Calculated properties

MnS [Cmc21] by vdW-DF-cx => max. atomic spin moment ms 4.079 Bohr magnetons [experiment: MnS (α, Fm-3m): ordered moment 5 μB (for Mn, 4.2 K)]
NbMoO4 [Cmmm] by DFT (PBE) => formation enthalpy -2.16 eV per atom
Sc3NiB2C2 [C2/m] by DFT (PBE) => mean atomic volume 12.1 A^3/atom
SbTaC2 [R3m], on the lattice of SbVC2 by HSE03 => computed lowest direct bandgap 1.234 eV
CoFe [Cmmm], uniaxially strained by +2.25% along [001] by rSCAN => density of states within about 0.2 eV of the Fermi energy 0.513 states/eV per atom, mean Fermi speed 5.528 10⁵ m/s, spin polarization P close to the Fermi level -48.80 %, max. atomic spin moment ms 2.783 Bohr magnetons [experiment: unstrained CoFe (Pm-3m): ordered moment 2.8 μB (for Fe, ordered alloy, approximate, neutron diffraction and magnetization)]
AlGaZnO4 [R3m] by hybrid DFT (HSE06) => computed lowest direct bandgap 3.771 eV
ScGe2SbTe5 [P3m1] by rev-vdW-DF2 => mean atomic volume 29.1 A^3/atom
InAlO3 [R32], R32 configuration, 12% heteroatomic pairs by SevenNet-0+D3(BJ) (machine-learned potential) => energy relative to the R32 ordering with 75% unlike pairs 3.896 meV atom⁻¹
AuCuIn2O4 [C2/m] by MACE-MPA-0+D3(BJ) (machine-learned potential) => bulk elastic modulus 108 GPa
B2AsSb [P-4m2] by MACE-MPA-0+D3(BJ) (machine-learned potential) (remark: without LO-TO splitting) => highest Γ-point phonon frequency 513 1/cm
Ni2In3 [P-3m1] by LDA (VWN) => density of states within about 0.2 eV of the Fermi energy 0.358 states/eV per atom
HfSeTe [P2/m] by MACE-MPA-0+D3(BJ) (machine-learned potential) => mean atomic volume 27.0 A^3/atom
RuCuAl2 [P4/mmm] by PET-OMat-S (machine-learned potential) => bulk elastic modulus 154 GPa
ordered SiAs0.5P0.5, 2D sheet, +4% in-plane biaxial strain by DFT (PBE) => ⟨dNN⟩ 2.346 Å, thickness between the outermost atoms 4.608 Å, shortest bond length from P to its first coordination sphere 2.296 Å, longest P–X distance (X = first-shell neighbor) 2.355 Å
WMoSe4 [P-6m2], +0.5% biaxial strain in the (0001) plane by DFT (r2SCAN) => computed VBM–CBM gap 0.89 eV [experiment: Mo0.5W0.5Se2 (monolayer, P63/mmc): optical gap 1.57 eV (monolayer, 300 K, photoluminescence)]
ScTaN2 [P6_3/mmc], +0.75% [11-20]/[0001] shear strain by DFT (PBE) => density of states within about 0.2 eV of the Fermi energy 0.016 states/eV per atom, strain energy per atom 0.380 meV atom⁻¹, shear component of the stress tensor 1.440 GPa
Ba3ZrTi2O9 [P4mm], uniaxially strained by +2% along [100] by MACE-MPA-0 (machine-learned potential) => strain energy per atom 3.107 meV atom⁻¹, longitudinal stress in uniaxial tension (+) or compression (−) 3.588 GPa
Mn17Ag3Sn3Sb3 [P31m] by DFT (PBE) => unit-cell edge length a 7.626 Å, c-axis lattice parameter 8.135 Å
WGeSn [C2/m] by BLYP => density of states within about 0.2 eV of the Fermi energy 0.351 states/eV per atom
AuO2 (gold dioxide) [Cmcm], +3% (001) biaxial strain by rev-vdW-DF2 => density of states within about 0.2 eV of the Fermi energy 0.766 states/eV per atom
Er2CoAl3 [P6_3/mmc] by DFT (PBE) => formation enthalpy -0.49 eV per atom
α-silicon nitride, +2.4% (11-20) biaxial strain by DFT (PBE) => mean atomic volume 11.0 A^3/atom [experiment: unstrained Si3N4 (P31c): volume 10.49 Å³/atom (diffraction)]
3R-MoS2 [R3m], -0.75% biaxial strain in the (0001) plane by DFT (LDA) (remark: without LO-TO splitting) => highest Γ-point phonon frequency 473 1/cm [experiment: unstrained MoS2 (P63/mmc): highest zone-centre phonon 470 cm⁻¹ (300 K, infrared reflectivity)]
NaVO2 [R-3m], +3% biaxial strain in the (001) plane, other dimensions held by DFT (PBEsol) (remark: not the ground state; without LO-TO splitting) => highest Γ-point phonon frequency 496 1/cm